Within HISS, a Ca3CuN2O(110) slab in P4/mmm (film thickness 4.9 Å) is found to have a calculated VBM–CBM gap of 0.00 eV. Within DFT-PBEsol, the (110) surface of FeCo4Al3 in P4/mmm (4.0 Å film) is found to have a calculated VBM–CBM gap of 0.00 eV. an YZn2Ga(10-10) slab in P63/mmc (film thickness 3.7 Å) was studied in hybrid DFT (HSE06), where its calculated VBM–CBM gap equals 0.00 eV. Within hybrid DFT (HSE06), BaPd2Au in R-3m is found to have a calculated VBM–CBM gap of 0.00 eV. Within hybrid DFT (HSE06), the (001) surface of A15 Fe in Pm-3n (9.4 Å film) is found to have a calculated VBM–CBM gap of 0.00 eV. In experiments on bulk Fe (phase not stated), the band gap is 0 eV (a metal, no gap). Within HISS, Y3Ni2Si2 in Immm is found to have a calculated VBM–CBM gap of 0.00 eV. Within hybrid DFT (HSE06), HfTaIr6 in Fm-3m is found to have a calculated VBM–CBM gap of 0.00 eV. Within hybrid DFT (HSE06), MgAg3Ga3 in R-3m is found to have a calculated VBM–CBM gap of 0.00 eV. Within optPBE-vdW, an Au6InSn3(110) slab in Cmc21 (film thickness 13.9 Å) is found to have a calculated VBM–CBM gap of 0.00 eV. Rb2RuCl5Br in I4mm was studied in hybrid DFT (HSE06) (remark: doubtful: the run may have ended in a false, metastable or unconverged electronic or spin state), where its calculated VBM–CBM gap equals 0.00 eV. chromium monocarbide (CrC) in Cmcm was studied in DFT-PBEsol, where its calculated VBM–CBM gap equals 0.00 eV. Mg4NbPd5 in P4/mmm was studied in hybrid DFT (HSE06), where its calculated VBM–CBM gap equals 0.00 eV. Within hybrid DFT (HSE06), SrMn2SiGe in Cmcm is found to have a calculated VBM–CBM gap of 0.00 eV. Within hybrid DFT (HSE06), a Ca3Zn4(010) slab in Immm (film thickness 11.1 Å) is found to have a calculated VBM–CBM gap of 0.00 eV. a BaCaBiBr(10-11) slab in R-3m (film thickness 9.0 Å) was studied in hybrid DFT (HSE06), where its calculated VBM–CBM gap equals 2.05 eV. Within HISS, a HfNb2Sb(001) slab in Cmcm (film thickness 5.3 Å) is found to have a calculated VBM–CBM gap of 0.00 eV. Within hybrid DFT (HSE06), a Mg3Hf3Zr(0001) slab in P63/m (film thickness 12.3 Å) is found to have a calculated VBM–CBM gap of 0.00 eV. Li2PbO3 in C2/c was studied in hybrid DFT (HSE06), where its calculated VBM–CBM gap equals 2.40 eV. Hf2VSnSe8 in P2/m was studied in GAM (remark: not the ground state; doubtful: the cells may differ in a second way, such as a distortion that only some of them made, so their differences needn't come from the stated change), where its calculated VBM–CBM gap equals 0.00 eV. Within vdW-DF2, the (10-11) surface of hcp Ni in P63/mmc (3.7 Å film) is found to have a calculated VBM–CBM gap of 0.00 eV. Experiment gives bulk Ni (Fm-3m) a band gap of 0 eV (a metal, no gap). Within vdW-DF2, a CdZn4Se2Te3(010) slab in Cm (film thickness 4.2 Å) is found to have a calculated VBM–CBM gap of 1.93 eV. Within hybrid DFT (HSE06), MgTiN2 in R-3m is found to have a calculated VBM–CBM gap of 1.28 eV. a RuIr(11-20) slab in P-6m2 (film thickness 4.1 Å) was studied in HSE12s, where its calculated VBM–CBM gap equals 0.00 eV. Within HISS, a SrZnGa(100) slab in Imm2 (film thickness 9.2 Å) is found to have a calculated VBM–CBM gap of 0.00 eV. a Sr2Ti2AsSbOF2(100) slab in I4mm (film thickness 6.1 Å) was studied in HISS+SOC, where its calculated VBM–CBM gap equals 0.00 eV. Ti8C3N2 in C2/m was studied in hybrid DFT (HSE06), where its calculated VBM–CBM gap equals 0.00 eV. Within HSEsol, a bcc tantalum metal(001) slab (film thickness 14.8 Å) is found to have a calculated VBM–CBM gap of 0.00 eV. Experiment gives bulk Ta (Im-3m) a band gap of 0 eV (a metal, no gap). Within hybrid DFT (HSE06), a KTlCu2Cl4(010) slab in I222 (film thickness 7.4 Å) (remark: doubtful: the cells may differ in a second way, such as a distortion that only some of them made, so their differences needn't come from the stated change) is found to have a calculated VBM–CBM gap of 4.01 eV. Within hybrid DFT (HSE06), an Au3Al2(100) slab in Pnma (film thickness 6.0 Å) is found to have a calculated VBM–CBM gap of 0.00 eV. A (110) thin film of Ti6C5 (around 9 angstroms thick, outermost titanium swapped out for hafnium) was studied in DFT (r2SCAN), where its calculated VBM–CBM gap equals 0.00 eV. Within hybrid DFT (HSE06), a Pb5S2Se3(010) slab in Immm (film thickness 12.1 Å) is found to have a calculated VBM–CBM gap of 1.69 eV. LaB4C4 in P-6m2 was studied in hybrid DFT (HSE06), where its calculated VBM–CBM gap equals 0.00 eV.